ordered In0.5GaAl0.5O3 [R3] was studied in HSE06@PBE, where its computed smallest direct gap equals 4.396 eV.
Experiment gives unstrained HfO2 (monoclinic, P21/c) a smallest direct gap of 5.61 eV (powder, 300 K, diffuse reflectance). HfO2 [P4_2/nmc] (+2% (001) biaxial strain) was studied in GW (G0W0 from PBE), where its computed smallest direct gap equals 5.800 eV.
Within PBE, AgAsF4 [Cmmm] (constrained to the AgSbF4 lattice) is found to have a computed smallest direct gap of 1.679 eV.
Within PBE, a two-dimensional structure of BiSbI6 is found to have a computed smallest direct gap of 2.502 eV.
In experiments on Nb2O5 (orthorhombic, Pbam), the band gap is 3.5 eV. Within PBE, Nb2O5 [I4/mmm] is found to have a computed smallest direct gap of 1.094 eV.
Experiment gives PbF2 (Fm-3m) at ambient pressure a band gap of 5.84 eV (298 K, reflectance). PbF2 [P4_2/mnm] (at p = 2.5 GPa) was studied in HSE06@PBE, where its computed smallest direct gap equals 4.935 eV.
In experiments on unstrained GeSe (Pnma), the smallest direct gap is 1.15 eV (single crystal, room-temperature absorption). orthorhombic GeSe (biaxially strained by +2% in the (100) plane, cell otherwise fixed) was studied in LDA, where its computed smallest direct gap equals 0.589 eV.
Within mBJ, Al2ScYO6 [P-3m1] is found to have a computed smallest direct gap of 5.737 eV.
Within HSE06, ordered Mg0.5Hg1.5GeSe4 [C2] (+0.8% (001) biaxial strain) is found to have a computed smallest direct gap of 1.292 eV.
In the lab, Ga2CdS4 (thiogallate, I-4) shows a smallest direct gap of 3.25 eV (300 K, forbidden transition, optical). Within HSE06, Ga2CdS4 [Fd-3m] is found to have a computed smallest direct gap of 2.757 eV.
Within PBEsol, CdAgPO4 [Cmcm] (-1.5% biaxial strain in the (001) plane, other dimensions held) is found to have a computed smallest direct gap of 1.821 eV.
Experiment gives Ga0.25Al0.75N (alloy, wurtzite, P63mc) a band gap of 5.25 eV (film, 300 K, deep-UV photoluminescence). ordered Ga0.25Al0.75N [P3m1] was studied in GW (G0W0 from PBE), where its computed smallest direct gap equals 4.834 eV.
Within PBE, ScCuOS [Pmm2] is found to have a computed smallest direct gap of 0.490 eV.
Experiment gives Bi2Te3 (R-3m) a smallest direct gap of 0.18 eV. Within GW (G0W0 from PBE), Bi2Te3 [R-3m] is found to have a computed smallest direct gap of 0.457 eV.
VAlO4 [Cmmm] was studied in HSE06, where its computed smallest direct gap equals 1.482 eV.
ordered Ge0.5Sn0.25Si0.25O2 [P1] (biaxially strained by -2.25% in the (001) plane, cell otherwise fixed) was studied in LDA, where its computed smallest direct gap equals 3.373 eV.
ordered WS0.75Se1.25 [P3m1] (-1% (0001) biaxial strain) was studied in GFN1-xTB (tight binding) (remark: doubtful: it relaxed to a cell whose proportions differ from the given one's by over 8%), where its computed smallest direct gap equals 1.723 eV.
ordered InSe0.5S0.5 [R3m] was studied in HSE06@PBE, where its computed smallest direct gap equals 1.133 eV.
Within LDA, ordered Na0.75Li0.25S [P-3m1] (-1.2% (0001) biaxial strain) is found to have a computed smallest direct gap of 1.130 eV.
K2TaNbO6 [P4/mmm] (at 2 GPa) was studied in rev-vdW-DF2, where its computed smallest direct gap equals 1.910 eV.
ordered In0.25Ga0.75Se0.5S0.5 [P3m1] (+3% (0001) biaxial strain) was studied in LDA, where its computed smallest direct gap equals 0.245 eV.
ordered Mg0.5Zn0.5Te [P3m1] (biaxially strained by +1.6% in the (0001) plane, cell otherwise fixed) was studied in GLLB-SC, where its computed smallest direct gap equals 2.075 eV.
GeSi2O6 [C2] (+2.4% uniaxial strain along [100]) was studied in HSE03, where its computed smallest direct gap equals 6.507 eV.
Within PBEsol, Cd2PbTe3 [P3m1] is found to have a computed smallest direct gap of 1.107 eV.
Measurements on unstrained Ti0.5Zr0.5O2 (alloy, Pbcn) find a band gap of 3.65 eV (diffuse reflectance at room temperature). ordered Ti0.5Zr0.5O2 [P-4m2] (constrained to the HfZrO4 lattice) was studied in TPSS, where its computed smallest direct gap equals 2.399 eV.
Within HSE06@PBE, Al2YLaO6 [R32] (-0.8% (0001) biaxial strain) is found to have a computed smallest direct gap of 6.708 eV.
Within PBE, TaCo3Li2O8 [R-3m] (-1% [0001] uniaxial strain) is found to have a computed smallest direct gap of 0.887 eV.
When unstrained PbSe (rocksalt, Fm-3m) is measured, the smallest direct gap is 0.29 eV (300 K, direct). Within HSE06, rock salt PbSe (-1.6% (001) biaxial strain) is found to have a computed smallest direct gap of 0.771 eV.
Within PBEsol, a sheet of InS (-1.5% uniaxial strain in its plane, at right angles to a shortest lattice vector) is found to have a computed smallest direct gap of 2.125 eV.
Within r²SCAN, ordered Ge0.25Si0.75 [P2/m] (biaxially strained by +2.4% in the (001) plane, cell otherwise fixed) is found to have a computed smallest direct gap of 0.476 eV.
ordered SnZr0.5Ti0.5O3 [Fm-3m] was studied in HSE06, where its computed smallest direct gap equals 2.693 eV.
Within GW (G0W0 from PBEsol), rock-salt CsF [Fm-3m] (+4.5% biaxial strain in the (001) plane) is found to have a computed smallest direct gap of 8.316 eV.